Computed values

DFT (r2SCAN) predicts that ordered Rb2S0.5Se0.5 (P4/mmm) has a calculated band gap of 2.25 eV. OFR2 predicts that TiMo3S4Te4 (P3m1) (+1% uniaxial strain along [11-20], other dimensions held) has a density of states within about 0.4 eV of the Fermi level of 0.344 states/eV per atom. HISS gives Ca2SnO4 (Pbam) (+1.5% biaxial strain in the (001) plane) a lowest optical phonon at the zone centre (negative if imaginary) of 107.3 cm⁻¹. DFT (r2SCAN) predicts that Al3AsSb2 (Pmm2) has a mean electron effective mass of 0.20 electron masses. hybrid DFT (HSE06) gives Ba2RuRhSn2 (P-4m2) a density of states within about 0.2 eV of the Fermi level of 0.557 states/eV per atom, a shear modulus (Hill average) of 23.05 GPa, a Young's modulus (Hill average) of 56.81 GPa, an elastic constant C11 of 108.8 GPa, an elastic constant C12 of 37.50 GPa and an elastic constant C13 of 17.24 GPa. rev-vdW-DF2 predicts that Sc2GaN3 (Immm) (biaxially strained by +2.4% in the (001) plane, cell otherwise fixed) has a calculated smallest direct gap of 1.758 eV. In the lab, PbO (Pbcm) shows a band gap of 2.7 eV (at an unstated temperature). rVV10 predicts that β-lead monoxide has a calculated band gap of 1.84 eV. LAK predicts that ScZrN2 (P4/mmm) (-1.5% uniaxial strain along [110]) has a volume of 11.9 Å³ per atom. PET-OMAD-S (machine-learned potential) gives GaAsO4 (gallium orthoarsenate) (F-43m) a longitudinal speed of sound in a polycrystal of 6.875 km/s, a transverse speed of sound in a polycrystal of 2.706 km/s and an elastic Debye temperature of 326.5 K. SCAN+rVV10 gives ordered Ga0.5Al0.5P (R3m) a volume of 20.2 Å³ per atom. DFT (r2SCAN) predicts that Ge2Sn4SiC (Amm2) (-1.6% uniaxial strain parallel to [100]) has a longest distance from Ge to its first shell of neighbours of 2.074 Å and a mean transverse strain of 0.451 %. PET-MAD-S 1.6 (machine-learned potential) gives Mg3Cd2HgSe6 (P3m1) a bulk modulus of 48 GPa. PBEsol+DMFT gives Ti3Ga2 (R-3m) a largest lasting moment of a d shell in the paramagnet of 0.322 μB, a largest instantaneous moment of a d shell of 1.667 μB and a mass enhancement of the quasiparticles of 1.307. DFT (PBEsol) predicts that antifluorite dipotassium sulfide has a shear modulus (Hill average) of 10.16 GPa, a Young's modulus (Hill average) of 26.21 GPa, an elastic constant C11 of 36.78 GPa, an elastic constant C12 of 12.76 GPa and an elastic constant C44 of 9.09 GPa. hybrid DFT (HSE06) predicts that B4N2AsP (Pm) (remark: doubtful) has a calculated band gap of 0.44 eV. PBEsol+D3(BJ) predicts that SrPbSn2O6 (R3) has a volume of 14.6 Å³ per atom. PET-OMat-S (machine-learned potential) gives Sr3CaN4H2 (P1) a volume of 17.4 Å³ per atom. PET-MAD-S 1.6 (machine-learned potential) predicts that Ga2AlPSb2 (I-4m2) (remark: without LO-TO splitting) has a highest zone-center phonon frequency of 348 cm⁻¹. DFT (PBEsol) gives Li4GaBr5 (I4/m) a lowest optical phonon at the zone centre (negative if imaginary) of 18.24 cm⁻¹, a mean electronic relative permittivity of 4.433, a long-wavelength refractive index (mean over directions) of 2.106 and a birefringence (extraordinary less ordinary index) of 0.225. vdW-DF3-opt1 gives Ag2CuSi (P4/mmm) a density of states within about 0.2 eV of the Fermi level of 0.316 states/eV per atom and a mean Fermi velocity of 9.340 10⁵ m/s. HSE06+BSE predicts that KCuCl2 (I-42d) (under biaxial strain of +0.75% in the (001) plane) has a binding energy of the lowest direct exciton of 0.700 eV and an energy of the lowest bright exciton of 2.319 eV. MACE-MPA-0 (machine-learned potential) gives ordered Mg0.75Cd0.25O (Cmmm) a volume of 10.7 Å³ per atom. AM05 predicts that ordered PbGe0.5Si3.5 (R3m) has a density of states within about 0.2 eV of the Fermi level of 0.107 states/eV per atom. PET-OMat-S (machine-learned potential) gives AgCu3Al2 (P3m1) a bulk modulus of 110 GPa.